{"compound": "C7H3ClN2O2", "space_group": "P-1", "system": "+1.6% uniaxial strain along [010]", "expt.": "unstrained C7H3ClN2O2 (P-1): volume = 12.91 Å³/atom (294 K, diffraction)", "method": "HSE06+D3", "average volume per atom [Å³ per atom]": 12.7}
{"compound": "Fe1 Hf1 Ni1 Si2", "space_group": "I-4m2, No. 119", "method": "WC", "enthalpy of formation [eV atom⁻¹]": -0.72}
{"compound": "Ni3 Si2 Y1", "space_group": "P6/mmm, No. 191", "system": "in the unit cell of YRh3Si2", "method": "r²SCAN", "magnetic moment per atom [μ_B/atom]": 0.00}
{"compound": "Fr2PtF6", "space_group": "Fm-3m", "method": "GGA-PBEsol", "average volume per atom [Å³ per atom]": 21.2}
{"compound": "Al1 In3 N5 Sc1", "space_group": "Imm2, No. 44", "method": "DD-PBE0", "theoretical direct band gap [eV]": 1.601}
{"compound": "CaAuAs", "space_group": "P-62m", "method": "r²SCAN", "theoretical density [g cm⁻³]": 8.176, "mean nearest-neighbour (NN) spacing [Å]": 2.785, "lattice parameter a [Å]": 7.188, "unit-cell parameter c [Å]": 4.248, "minimum nearest-neighbour distance for Au [Å]": 2.686}
{"compound": "Hf1 O4 Sr2", "space_group": "I4/mmm, No. 139", "system": "15 GPa", "method": "GGA-PBEsol", "G_H [GPa]": 88.09, "Hill Young's modulus E_H [GPa]": 229.8, "elastic tensor component C11 [GPa]": 406.1, "elastic tensor component C12 [GPa]": 77.39, "elastic tensor component C13 [GPa]": 110.6}
{"compound": "Al1 Ta5 W4", "space_group": "P4/mmm, No. 123", "method": "rVV10", "density of states within about 0.2 eV of the Fermi energy [states/eV per atom]": 0.513}
{"compound": "Hf3FeCu", "space_group": "Fmmm", "method": "PET-OMat-S (machine-learned potential)", "enthalpy of formation [eV atom⁻¹]": -0.14}
{"compound": "Cu2 Sn1 Te3", "space_group": "Imm2, No. 44", "system": "under biaxial strain of +1.5% in the (010) plane, other dimensions fixed", "method": "r2SCAN+SOC", "theoretical bandgap [eV]": 0.00}
{"compound": "Au1 Mg1 Sb1", "space_group": "F-43m, No. 216", "system": "under biaxial strain of +2% in the (001) plane, other dimensions fixed", "method": "GGA-PBEsol", "density of states within about 0.2 eV of the Fermi energy [states/eV per atom]": 0.194, "average electron speed at the Fermi level [10⁵ m/s]": 7.142, "E(ε) − E(0) [meV atom⁻¹]": 9.042, "avg. in-plane stress (+ = tension) [GPa]": 3.051}
{"compound": "β-acetonitrile (C2H3N)", "space_group": "Cmc21", "system": "+1.5% uniaxial strain along [010]", "expt.": "unstrained C2H3N (Cmc21): volume = 10.74 Å³/atom (206 K, diffraction)", "method": "HSE06+D3", "average volume per atom [Å³ per atom]": 10.1}
{"compound": "Ca2 O6 Pt1 Ru1", "space_group": "C2/m, No. 12", "method": "WC", "remark": "doubtful: it includes the strain energy of another functional's geometry", "enthalpy of formation [eV atom⁻¹]": -1.77}
{"compound": "Rh10TiGe5", "space_group": "Pm", "method": "PET-OMAD-S (machine-learned potential)", "average volume per atom [Å³ per atom]": 13.8}
{"compound": "Br2 Cr1 F1", "space_group": "Immm, No. 71", "system": "in the unit cell of CrFCl2", "method": "rev-vdW-DF2", "mean nearest-neighbour (NN) spacing [Å]": 2.182, "mean Br-site bond distance (CN = 2) [Å]": 2.440}
{"compound": "Ti8C2N3", "space_group": "C2/m", "system": "at 12 GPa", "method": "HSE", "density of states within about 0.4 eV of the Fermi energy [states/eV per atom]": 0.355}
{"compound": "Sc3 Zn1", "space_group": "Pm-3m, No. 221", "method": "GGA-PBEsol", "remark": "without LO-TO splitting", "maximum zone-center phonon frequency (no LO-TO splitting) [1/cm]": 271}
{"compound": "Ba2 La1 O6 Ru1", "space_group": "R-3, No. 148", "system": "+1% [0001] uniaxial strain", "method": "GW (G0W0@r2SCAN)", "theoretical bandgap [eV]": 1.88}
{"compound": "Ni1 P3 Sn2", "space_group": "Cm, No. 8", "method": "LDA", "enthalpy of formation [eV atom⁻¹]": -0.14}
{"compound": "B4 In1 N1 P4", "space_group": "R3m, No. 160", "method": "HISS", "theoretical bandgap [eV]": 0.00}
{"compound": "Cs1 Fe1 Mn1 O6", "space_group": "P-31c, No. 163", "method": "GGA-PBEsol", "remark": "not the ground state", "enthalpy of formation [eV atom⁻¹]": -1.32}
{"compound": "Hf1 Se10 Zr1", "space_group": "Amm2, No. 38", "system": "(001) in-plane biaxial strain of -2.4%", "method": "PET-OMat-S+D3(BJ) (machine-learned potential)", "average volume per atom [Å³ per atom]": 24.2}
{"compound": "C4H5NO4S", "space_group": "P-1, No. 2", "system": "(100) in-plane biaxial strain of -1%", "method": "r2SCAN+D3(BJ)", "remark": "doubtful", "conduction-band effective mass [m_0]": 2.98}
{"compound": "Al1 S1", "space_group": "I4/mmm, No. 139", "method": "HSE", "average volume per atom [Å³ per atom]": 17.2}
{"compound": "Ge3 Hf2 Nb2", "space_group": "R-3m, No. 166", "method": "GGA-PBEsol", "density of states within about 0.2 eV of the Fermi energy [states/eV per atom]": 0.371}
{"compound": "Ag1 Cu4 Ir1", "space_group": "P3m1, No. 156", "system": "+1% [11-20] uniaxial strain", "method": "HSE", "E(ε) − E(0) [meV atom⁻¹]": 0.686, "uniaxial stress σ (positive in tension) [GPa]": 1.756}
{"compound": "hafnon (HfSiO4)", "system": "-0.5% [001] uniaxial strain", "expt.": "unstrained HfSiO4 (amorphous): band gap = 6.0 eV", "method": "HSE", "theoretical bandgap [eV]": 7.25}
{"compound": "Cr1 H6 Rb3", "space_group": "Fm-3m, No. 225", "method": "MACE-MPA-0 (machine-learned potential)", "polycrystalline longitudinal sound velocity [km/s]": 3.589, "polycrystalline transverse sound velocity [km/s]": 2.086, "θ_D from elastic constants [K]": 263.9}
{"compound": "V4 W1", "space_group": "I4/m, No. 87", "method": "GGA-PBEsol", "remark": "without LO-TO splitting", "maximum zone-center phonon frequency (no LO-TO splitting) [1/cm]": 266}
{"compound": "Ge1 S1 Se3 Sn1", "space_group": "P2_1/m, No. 11", "system": "under biaxial strain of +4.5% in the (100) plane, other dimensions fixed", "method": "r2SCAN+D3(BJ)", "E(ε) − E(0) [meV atom⁻¹]": 42.95, "avg. in-plane stress (+ = tension) [GPa]": 5.860}
{"compound": "Mn8Sn", "space_group": "I4/mmm", "system": "+1% uniaxial strain along [001]", "method": "r2SCAN+SOC", "theoretical bandgap [eV]": 0.00}
{"compound": "C2 Cu1 Sc2", "space_group": "C2/m, No. 12", "method": "GGA-PBEsol", "remark": "doubtful: two programs disagree under PBEsol", "reflectivity at 589 nm [%]": 39.95, "n at 589 nm": 2.691, "589 nm extinction coefficient": 2.074}